Computed values

Within r2SCAN+rVV10, BeF2 [P-1] is found to have a ΔE<sub>f</sub> of -3.50 eV per atom. In the lab, BeF2 (phase not stated) shows a formation enthalpy of -1026.8 kJ/mol (298 K).
CaSnTe2 [Fd-3m] was studied in HSE06 with spin-orbit coupling, where its theoretical electronic band gap equals 1.90 eV.
CsSc<sub>12</sub>Si<sub>2</sub>Te<sub>12</sub> [P-3m1, #164] was studied in r2SCAN+rVV10, where its G equals 34 GPa and its Young's modulus equals 85 GPa.
Within PBEsol, Ti6Fe5In2 [Cmmm] is found to have a ΔE<sub>f</sub> of -0.35 eV per atom.
Within r2SCAN, a (001) slab of Sn(PO<sub>4</sub>)F [P4/n, #85] is found to have a valence band maximum below the vacuum level of 8.58 eV.
FeNiP [P-62m, #189] was studied in r2SCAN, where its G equals 78 GPa and its Young's modulus equals 203 GPa.
Within r2SCAN, a (10-1) slab of MgAl<sub>3</sub>SnN<sub>5</sub> [P2<sub>1</sub>, #4] (remark: may be polar) is found to have a specific surface energy of 2.09 J m⁻².
Within r2SCAN, Au<sub>2</sub>Cd [Cmcm, #63] is found to have a volume per atom of 18.3 Å^3/atom.
copper selenophosphate [I-42m, #121] was studied in HSE06+D3, where its volume per atom equals 19.8 Å^3/atom. Experiment gives Cu3PSe4 (Pmn21) a volume of 20.39 Å³/atom (diffraction).
CaYCuHgO<sub>4</sub> [P2/m, #10] was studied in HSE06, where its theoretical lowest direct bandgap equals 2.92 eV, its mass density equals 5.84 g/cc and its energy relative to competing phases equals 13 meV atom⁻¹.
Within r2SCAN, MoN2 [P63/mmc] is found to have a theoretical electronic band gap of 1.24 eV.
Within r2SCAN+U, a (100) slab of Ni<sub>3</sub>Mn<sub>3</sub>V<sub>4</sub>O<sub>16</sub> [C222<sub>1</sub>, #20] (remark: may be polar) is found to have a specific surface energy of 1.09 J m⁻².